Computed values

SG4 predicts that FrK2F3 [No. 164] (-1.2% uniaxial strain parallel to [0001]) has an energy relative to the unstrained cell of 0.409 meV/atom and a uniaxial stress, positive in tension of -0.349 GPa. r2SCAN predicts that In4GaP2Sb3 [No. 160] has a lattice constant a of 4.391 Å, a lattice constant c of 53.94 Å, a density of 5.290 g/cm³ and a mean distance to the nearest neighbour of 2.624 Å. r2SCAN predicts that V3Ag4 [No. 191] (lattice fixed to that of V3Pd4) has a resistivity from phonons at 300 K (in the basal plane) of 39.53 μΩ cm, a resistivity from phonons at 300 K (along c) of 72.68 μΩ cm, an electron-phonon coupling constant λ of 0.679 and an electrons' mean free path at 300 K of 2.747 nm. rVV10 predicts that PbHgS2 [Amm2] (on the lattice of PbSnS2) (remark: without LO-TO splitting) has a top optical phonon of 197 cm-1. LDA predicts that Ag5Sn [No. 155] has a bulk modulus of 122 GPa. HISS+SOC predicts that MgTlInZnF6 [No. 216] has a bulk modulus of 80 GPa. r2SCAN gives Sc3Y2N5 [No. 71] (remark: doubtful) a mean electron mass of 0.23 m_e. HSE06 gives SnPb5SiO8 [Imm2] (remark: doubtful: it includes the strain energy of another functional's geometry) an energy of mixing from Sn6SiO8 and Pb6SiO8 in the F-43m structure of -6.701 meV/atom. r2SCAN predicts that LaCuAl3 [No. 107] has a volume of 19.6 Å³/atom. PBEsol predicts that BaYZn4 [No. 71] has a calculated band gap of 0.00 eV. vdW-DF-cx gives NbPdGe [No. 139] a volume of 15.8 Å³/atom. PET-OMat-S (machine-learned potential) predicts that BaCu2GeS3Se [P1] (+2% biaxial strain in the (100) plane, other dimensions held) (remark: doubtful: the cells may differ in a second way, such as a distortion that only some of them made, so their differences needn't come from the stated change) has a mean in-plane stress, positive in tension of 2.104 GPa. r2SCAN gives In2AlAs3 [Cm] (remark: doubtful) an energy of formation of -0.11 eV/atom. r2SCAN gives LaHfPd2 [No. 123] a density of states within about 0.2 eV of the Fermi level of 0.797 states/eV per atom, a Drude plasma energy (mean over directions) of 4.958 eV, a Drude plasma energy (in the basal plane) of 5.439 eV, a Drude plasma energy (along c) of 3.818 eV, a resistivity times mean free path, ρλ (mean over directions) of 10.97 10⁻¹⁶ Ω m² and a resistivity times mean free path, ρλ (in the basal plane) of 9.497 10⁻¹⁶ Ω m². rSCAN predicts that half-Heusler YNiBi has a volume of 22.3 Å³/atom. PET-OMAD-S (machine-learned potential) predicts that Hf3MoSi2 [No. 65] has a bulk modulus of 150 GPa. PBEsol predicts that Zr2CSb [No. 194] has a lowest optical phonon at the zone centre (negative if imaginary) of 79.72 cm⁻¹. r2SCAN gives TiNbRu3Ga [No. 38] (+1.5% uniaxial strain parallel to [001]) a lattice constant a of 3.108 Å, a lattice constant b of 4.288 Å, a lattice constant c of 13.19 Å, a density of 9.706 g/cm³, a mean distance to the nearest neighbour of 2.638 Å and a shortest distance from Nb to its first shell of neighbours of 2.649 Å. CHGNet 0.3.0 (machine-learned potential) predicts that chalcopyrite AgInS2 has a volume of 25.3 Å³/atom. When it is measured, the volume is 24.16 Å³/atom (diffraction). HSE06 gives Ca6Mg2N [No. 225] a density of states within about 0.2 eV of the Fermi level of 0.566 states/eV per atom. PET-OMat-S (machine-learned potential) predicts that Be4CdTe5 [No. 119] has a bulk modulus of 50 GPa. HSE06 gives PdAgZn2 [No. 225] (remark: without LO-TO splitting) a top optical phonon of 168 cm-1. PBEsol gives YGaO2S [No. 99] a mean electron mass of 0.25 m_e. r2SCAN gives paramontroseite VO2 [Pnma] a volume of 10.5 Å³/atom. In experiments on it, the volume is 11.21 Å³/atom (diffraction).